HSE06 predicts that orthorhombic Zn6PtO8 in Pnnm, #58 has a volume of 11.6 Å3/atom. r2SCAN gives hexagonal PbHf3N2 in P63/mmc, #194 a volume of 15.3 Å3/atom. r2SCAN gives tetragonal KNbTeO6 in P41, #76 a volume of 15.2 Å3/atom. r2SCAN gives orthorhombic MgRuRhIrGeSi in Pnma, #62 a volume of 14.3 Å3/atom. optB86b-vdW gives trigonal BSCl in P321, #150 a volume of 17.2 Å3/atom. r2SCAN predicts that Hf3Ni3Sb4 in I-43d has a volume of 18.5 Å3/atom. r2SCAN+U gives rhombohedral CuVO3 in R3c, #161 a volume of 10.0 Å3/atom. r2SCAN gives HgIn15O24 in P1 a volume of 13.2 Å3/atom. r2SCAN predicts that rhombohedral ordered ZnIn1.25Ga0.75S4 in R-3m, #166 has a volume of 20.4 Å3/atom. optB86b-vdW predicts that trigonal Na2Li7Sb3 in P-3m1, #164 has a volume of 18.9 Å3/atom. r2SCAN+rVV10 predicts that KSb in P21/c has a volume of 37.5 Å3/atom. In experiments on it, the volume is 37.39 Å³/atom (diffraction). r2SCAN gives trigonal HfTaC in P3m1, #156 a volume of 14.9 Å3/atom. r2SCAN gives monoclinic NaMg2Al2PTe4 in P21, #4 a volume of 30.4 Å3/atom. r2SCAN predicts that triclinic RhPt5Ge2 in P-1, #2 has a volume of 15.1 Å3/atom. r2SCAN predicts that baddeleyite-type scandium oxyfluoride has a volume of 11.4 Å3/atom. Measurements on it find a volume of 11.46 Å³/atom (diffraction). r2SCAN predicts that Hf4Zr16O37S in P1 has a volume of 12.4 Å3/atom.